DFT results

PET-OMat-S (machine-learned potential) predicts that ordered Ba0.5Ca0.5ZnSn (space group P-3m1, #164) (remark: without LO-TO splitting) has a highest Γ-point phonon frequency of 184 cm-1.
HSE06 hybrid DFT predicts that ordered Rb0.5Na0.5IO3 (space group Pm, #6) has a theoretical E_gap of 4.13 eV.
GGA-PBEsol predicts that GaCu2ScO4 (space group P-3m1, #164) has a theoretical minimum direct energy gap of 1.542 eV.
r2SCAN meta-GGA gives Al2AgCuCo4 (space group Cmmm, #65) (+1.5% biaxial strain in the (001) plane) a lowest optical-branch frequency at the BZ center (negative for an imaginary mode) of 92.05 cm-1.
HSE06 hybrid DFT predicts that Al6P2AsSb3 (space group P3m1, #156) (-1.5% biaxial strain in the (11-20) plane) has a theoretical E_gap of 0.73 eV.
B3PW91 gives SnZnCu2Se4 (space group I-42m, #121) a V/N of 23.6 Å3/atom. Measurements on SnZnCu2Se4 (I-42m) find a volume of 22.93 Å³/atom (diffraction).
LDA (VWN) gives Zn2MgSe2Te (space group Imm2, #44) a theoretical minimum direct energy gap of 0.972 eV.
GGA-PBEsol gives ordered GeS0.25Se0.5Te0.25 (space group P4/mmm, #123) a heat of formation of -0.17 eV/atom.